Simulation summary

PET-OMAD-S (machine-learned potential) run on Be₂Hf₂AlSb (P6̄m2, #187) (remark: without LO-TO splitting) finished: highest zone-center phonon frequency = 609 cm-1
PBE run on rhombohedral CsGeCl₃ (R3m, #160) (remark: without LO-TO splitting) finished: highest zone-center phonon frequency = 226 cm-1; vs measured: highest zone-centre phonon 237 cm⁻¹ (powder, unpolarised Raman)
PBEsol run on NaO₃Cl (P2₁/m, #11) (remark: without LO-TO splitting) finished: highest zone-center phonon frequency = 957 cm-1; vs measured: NaO3Cl (P213): highest zone-centre phonon 984 cm⁻¹ (Raman)
SevenNet-l3i5 (machine-learned potential) run on ScAlO₃ (R3, #146) (remark: without LO-TO splitting) finished: highest zone-center phonon frequency = 677 cm-1